CH3CeO7S (P43): theory against experiment

Volume: calculated: r2SCAN+U 11.04 Å³/atom | lab: 11.09 Å³/atom (296 K, diffraction); 11.08 Å³/atom (293 K, diffraction)